Calculated properties

Compound, Symmetry, Functional, Result, experiment
Ba₂Mn₃CoAs₄, Ibam, r2SCAN, magnetic moment 0.00 μB/atom, -
K₅CuSb₂, R3̄m, HSE06, theoretical bandgap 1.50 eV, -
Cs₂LiAsO₄, I4̄, r2SCAN, cell volume per atom 17.9 Å³ per atom, Cs2LiAsO4 (Cmc21): volume 18.69 Å³/atom (diffraction)
NiCoFe₄O₈, C2/m, r2SCAN+U, largest atom-resolved magnetic moment 3.96 μB; μ_0M 0.40 T; energy by which FM order is favored over the best competing order -207 meV per magnetic atom, "Co0.5Ni0.5Fe2O4 (cubic spinel, Fd-3m): saturation moment per atom 0.3471 μB (nanostructure, 10 K, vibrating sample magnetometry)"
Os₂TaGa, Fm3̄m, PBE, crystallographic density D_x 17.24 g/cm3; cohesive energy of the solid 7.18 eV atom⁻¹; total density of states (TDOS) at E_F 0.05 per eV per atom, -
Ca₂Y₂BeN₄, I4/mmm, r2SCAN, crystallographic density D_x 4.12 g/cm3; energy above the convex hull of competing phases 10 meV/atom; cohesive energy of the solid 5.43 eV atom⁻¹, -
Cr₃Ni₂Si, I4₁/a, r2SCAN+rVV10, cell volume per atom 12.4 Å³ per atom, -
NiSiSe, Pca2₁, r2SCAN+rVV10, crystallographic density D_x 6.02 g/cm3; energy above the convex hull of competing phases 174 meV/atom; cohesive energy of the solid 4.49 eV atom⁻¹, -
KTl₃Cl₄, Pm3̄m, HSE06 under pressure (with r2SCAN+rVV10's cells and pressures), volume deformation potential a_V of the smallest direct HSE06 gap 4.47 eV, -
BeB₇, Ima2, r2SCAN, magnetic moment 0.00 μB/atom, -
TaGa₄, Im3̄m, r2SCAN, magnetic moment 0.00 μB/atom, -
Ac₃HfAs₅, P6̄2m, r2SCAN, magnetic moment 0.00 μB/atom, -
BaLu₂Te₄, Cmcm, r2SCAN+rVV10, cell volume per atom 33.9 Å³ per atom, "BaLu2Te4 (Pnma): volume 33.78 Å³/atom (293 K, diffraction)"
Li₂MoO₄ (lithium molybdate), I4̄2d, r2SCAN, crystallographic density D_x 3.31 g/cm3; energy above the convex hull of competing phases 16 meV/atom; cohesive energy of the solid 5.18 eV atom⁻¹, Li2MoO4 (R-3): density 3.03 g/cm³ (single crystal)
Ba2C2O, C2/m, r2SCAN, crystallographic density D_x 4.72 g/cm3; cohesive energy of the solid 5.53 eV atom⁻¹, -
EuCuP, I4₁md, r2SCAN, compression modulus 82 GPa, -